{"compound": "CdPbSeTe", "space_group": "P3m1, trigonal", "method": "LDA", "hole mass (harmonic mean over directions) [m_e]": 0.405}
{"compound": "hexagonal iron germanide", "system": "[0001], [1-100] shear strain component = +3.6%", "method": "r²SCAN", "density of states within about 0.2 eV of the Fermi level [states/eV per atom]": 0.555, "spin polarisation near the Fermi level [%]": -6.91, "largest spin moment on one atom [μB]": 2.132, "measured": "unstrained FeGe (P6/mmm): ordered moment = 1.7 μB (for Fe, roughly)"}